First-principles data

HSE06+D3 gives diaoyudaoite (sodium beta-alumina) an incompressibility of 171 GPa. When NaAl11O17 (P63/mmc) is measured, the bulk modulus is 150 GPa (beta alumina, ceramic, nominal composition).
BLYP predicts that BeTe [F-43m] has an incompressibility of 51 GPa. Measurements on BeTe (F-43m) find a bulk modulus of 66.8 GPa (zinc blende (B3), powder, 300 K).
revPBE, Reuss's bound, as under hydrostatic pressure gives O'3-sodium nickel oxide an incompressibility of 88 GPa. In the lab, NaNiO2 (C2/m) shows a bulk modulus of 119.6 GPa (monoclinic Jahn-Teller distorted layered, 290 K, high-pressure neutron powder diffraction).
optB88-vdW predicts that half-Heusler titanium nickel tin has an incompressibility of 126 GPa. When it is measured, the bulk modulus is 124.9 GPa.
vdW-DF3-opt2 gives skutterudite rhodium triarsenide an incompressibility of 121 GPa. As measured, it has a bulk modulus of 130 GPa (skutterudite).
DFT-HSE06 predicts that wurtzite zinc sulfide has an incompressibility of 75 GPa. In experiments on it, the bulk modulus is 80 GPa (energy-dispersive x-ray diffraction in a diamond anvil cell).
PBEsol, Reuss's bound at 300 K, on the crystal relaxed again in that gives alpha-alumina an incompressibility of 232 GPa. As measured, it has a bulk modulus of 251 GPa (trigonal, polycrystal, 293 K).
r²SCAN+D3, under hydrostatic pressure gives ilmenite (iron(II) titanate) an incompressibility of 206 GPa. Experimentally, FeTiO3 (R-3) has a bulk modulus of 181 GPa (powder, synchrotron X-ray diffraction in a multi-anvil press).
revPBE+D3 predicts that NaCl-type yttrium monosulfide has an incompressibility of 104 GPa. Experiment gives YS (Fm-3m) a bulk modulus of 96.95 GPa.
revPBE predicts that C15 TaV2 [Fd-3m] has an incompressibility of 190 GPa. In the lab, it shows a bulk modulus of 194 GPa (C15, 298 K).
PBE+U predicts that hcp chromium monohydride has an incompressibility of 73 GPa. Measurements on it find a bulk modulus of 248 GPa (298 K, DAC XRD compression).
r²SCAN0 gives skutterudite cobalt triarsenide [No. 204] an incompressibility of 127 GPa. Experimentally, CoAs3 (Im-3) has a bulk modulus of 101 GPa (skutterudite).
DFT-HSE06 predicts that Th3P4-type hafnium(IV) nitride has an incompressibility of 225 GPa. In the lab, Hf3N4 (I-43d) shows a bulk modulus of 250 GPa (cubic Th3P4 type, approximate, preliminary, pressure derivative fixed at 4).
optB88-vdW gives rock-salt SrTe [Fm-3m] an incompressibility of 35 GPa. In experiments on it, the bulk modulus is 39.5 GPa (powder).
vdW-DF-cx gives AlB2-type TiB2 [P6/mmm] an incompressibility of 259 GPa. Measurements on it find a bulk modulus of 237 GPa.
optB86b-vdW gives V2AlC MAX phase [P63/mmc] an incompressibility of 178 GPa. When V2AlC (P63/mmc) is measured, the bulk modulus is 152 GPa (polycrystal, ultrasonic speeds of sound).